First-principles data

Crystal  Symmetry  System  Functional  Remark  Bulk elastic modulus [GPa]  experimental value
rock-salt LaN  -  -  rVV10  -  122  bulk modulus = 135 GPa (rocksalt (B1), powder, 300 K, high-pressure XRD)
W2Ir3Zn  #123  -  MACE-MPA-0 (machine-learned potential)  -  287  -
ordered Mg0.5Cd0.5  #166  -  DFT (r2SCAN)  -  47  -
Ca2SeF2  #164  lattice fixed to that of Ca2SF2  hybrid DFT (HSE06)  -  82  -
V4Co  #69  at 12 GPa  DFT (r2SCAN)  -  253  -
Mg3RuPd2InPb2  #38  lattice fixed to that of Mg3RuPd2InGe2  DFT (r2SCAN)  -  166  -
TaPt2Al5  #139  lattice fixed to that of TaNi2Al5  DFT (r2SCAN)  -  243  -
Ni2Ge  P-62m  -  DFT (r2SCAN)  doubtful  177  -
NiCu2Al4  #65  lattice fixed to that of IrCu2Al4  DFT-PBEsol  -  106  -
Pd2Zn3  #164  -  MACE-MPA-0 (machine-learned potential)  -  92  -
Ba2TaGeO6  #123  -  DFT-PBEsol  -  135  -
VCu3  #225  -  PET-OMat-S (machine-learned potential)  -  158  -